Calculated properties

Within LDA, rhombohedral ZrCu in R-3m is found to have a density of states within about 0.2 eV of the Fermi level of 1.029 states/eV per atom and a mean Fermi velocity of 4.026 10⁵ m/s.
Al4Te3S3 in Cm was studied in vdW-DF-C09, where its volume equals 27 Å³ per atom.
monoclinic BiCuTe in C2/c (keeping the AuBiTe lattice) was studied in r²SCAN, where its shear modulus (Hill average) equals 11.54 GPa, its Young's modulus (Hill average) equals 27.66 GPa, its Poisson's ratio (Hill average) equals 0.198, its longitudinal speed of sound in a polycrystal equals 2.022 km/s, its transverse speed of sound in a polycrystal equals 1.240 km/s and its elastic Debye temperature equals 131.9 K.
Within optPBE-vdW, Ni5CuSb2 in R-3m (R-3m order with 100% unlike pairs) is found to have a density of states within about 0.4 eV of the Fermi level of 0.600 states/eV per atom.
Within r²SCANh, tetragonal Ga5As2Sb3 in I-4m2 (uniaxial strain ε = +2.4% along [110]) is found to have a calculated smallest direct gap of 0.666 eV.
Within r²SCAN+rVV10, cubic sodium oxide in Fd-3m is found to have a volume of 41 Å³ per atom. Measurements on Na2O (Fm-3m) find a volume of 14.25 Å³/atom (diffraction).
Within GGA-PBEsol, tetragonal Hf2Mn2CSi2 in I4/mmm is found to have a transverse speed of sound in a polycrystal of 3.539 km/s and an elastic Debye temperature of 493.6 K.
Within QSGW, Ca2HfTiO6 in I4/m is found to have a calculated smallest direct gap of 5.901 eV.
monoclinic Ni6Mn in C2/m was studied in MEAM (force field), where its bulk modulus equals 181 GPa.
rhombohedral CrCsSe2 in R-3m was studied in r²SCAN, where its net magnetic moment equals 0.8 μB per atom.
monoclinic WMoZrO8 in Cm (uniaxial strain ε = -0.75% along [010]) was studied in evGW0@PBEsol, where its calculated smallest direct gap equals 5.000 eV.
Within MACE-MPA-0 (machine-learned potential), cubic Co4RhTa in F-43m is found to have a shear modulus (Hill average) of 95.66 GPa, a Young's modulus (Hill average) of 253.3 GPa, an elastic constant C11 of 364.4 GPa, an elastic constant C12 of 178.1 GPa, an elastic constant C44 of 97.36 GPa and a Poisson's ratio (Hill average) of 0.324.